Simulation summary

TiRu2RhAl2 (Cmmm)
functional: PET-OMAD-S (machine-learned potential)
remark: without LO-TO splitting
highest phonon wavenumber at q = 0 (without LO–TO splitting): 342 cm⁻¹

In2O3 (Pbcn), biaxially strained by -3% in the (010) plane
functional: HSE06 hybrid DFT
frequency of the lowest Γ-point optical mode (negative values denote imaginary frequencies): 101.5 cm⁻¹

Mg4CuGa (I422)
functional: AM05
V/N: 19 Å³ per atom

LaFeAl4Ge2 (R-3m)
functional: GGA-PBEsol
C33: 152.8 GPa
C44: 55.15 GPa
VRH Poisson's ratio: 0.274
longitudinal sound speed in the polycrystalline material: 5.614 km s⁻¹
transverse sound velocity v_t of the polycrystalline aggregate: 3.135 km s⁻¹
Debye temperature from elastic constants: 388.3 K

V2TaNbC4 (P2/m)
functional: GGA-PBEsol
frequency of the lowest Γ-point optical mode (negative values denote imaginary frequencies): 39.91 cm⁻¹

HgTl2PbCl4 (C2/m)
functional: PBE0+SOC
computed bandgap energy: 3.2 eV

Sn3GeC2 (I-4m2)
functional: HSE06 hybrid DFT
computed bandgap energy: 0.0 eV

CoN (F-43m), at 6 GPa
functional: HISS
electronic density of states near the Fermi level (within about 0.2 eV): 0.598 states/eV per atom
Fermi velocity averaged over the Fermi surface: 5.796 10⁵ m/s

Hg3Zn3Se2S2Te2 (Cm)
functional: PET-OMat-S (machine-learned potential)
heat of formation: -0.4 eV/atom

SrCaMgBiSb (Cmc21)
functional: HSE06 hybrid DFT
computed bandgap energy: 0.8 eV

CrPt (P4/mmm)
functional: PBEsol+DMFT
remark: not the ground state
largest persistent d-electron local moment in the paramagnet: 1.581 μ_B
largest equal-time local magnetic moment of any d shell: 2.581 μ_B
mass enhancement m*/m: 2.876

Ba3Zr2PbO9 (P-3m1), biaxially strained by -0.75% in the (0001) plane
functional: B1WC
computed minimum vertical band gap: 4.654 eV

Ba2ScAsS3O3 (Fmm2)
functional: SCAN
remark: doubtful: it includes the strain energy of another functional's geometry
enthalpy of mixing ΔH_mix from the Fm-3m end members Ba2ScAsO6 and Ba2ScAsS6: 164.3 meV per atom

NbZrGe2As2 (P4mm), on the lattice of HfZrGe2As2
functional: GGA-PBEsol
electronic density of states near the Fermi level (within about 0.2 eV): 0.268 states/eV per atom

ZrRuAuZn (I-4m2)
functional: MACE-MPA-0 (machine-learned potential)
polycrystalline shear modulus in the Voigt-Reuss-Hill approximation: 47.07 GPa
E_Hill: 129.0 GPa
C11: 194.3 GPa
C12: 156.7 GPa
C13: 144.3 GPa
C33: 218.5 GPa

TeSeO6 (R-3)
functional: DD-RSH-CAM
computed minimum vertical band gap: 3.617 eV

ZnGeTe2 (P3m1)
functional: r2SCAN+rVV10
computed minimum vertical band gap: 1.618 eV

t-ZrO2, [100] axis strained uniaxially by +3%
functional: TM
V/N: 11 Å³ per atom
measured: unstrained ZrO2 (P42/nmc): volume = 11.16 Å³/atom (diffraction)

MgSc3N (Pm-3m)
functional: HSE06 hybrid DFT
computed bandgap energy: 0.0 eV

BaCuZn3 (I4mm)
functional: r2SCAN meta-GGA
volumetric mass density: 6.277 g cm⁻³
average nearest-neighbour interatomic distance: 2.720 angstrom
length of lattice vector a: 4.379 angstrom
mean Cu-site bond distance (CN = 5): 2.586 angstrom

Cs2TiCl4Br2 (C2/m)
functional: PET-OMAD-S (machine-learned potential)
remark: without LO-TO splitting
highest phonon wavenumber at q = 0 (without LO–TO splitting): 321 cm⁻¹

SrHgSn (P63mc)
functional: GGA-PBEsol
remark: without LO-TO splitting
highest phonon wavenumber at q = 0 (without LO–TO splitting): 139 cm⁻¹

WMnNiAl (F-43m)
functional: rMS-RPBEl
electronic density of states near the Fermi level (within about 0.2 eV): 1.047 states/eV per atom
Fermi velocity averaged over the Fermi surface: 2.730 10⁵ m/s

CuZr2N (R-3m)
functional: PET-OMat-S (machine-learned potential)
C44: 75.79 GPa
VRH Poisson's ratio: 0.293
longitudinal sound speed in the polycrystalline material: 5.577 km s⁻¹
transverse sound velocity v_t of the polycrystalline aggregate: 3.016 km s⁻¹
Debye temperature from elastic constants: 402.0 K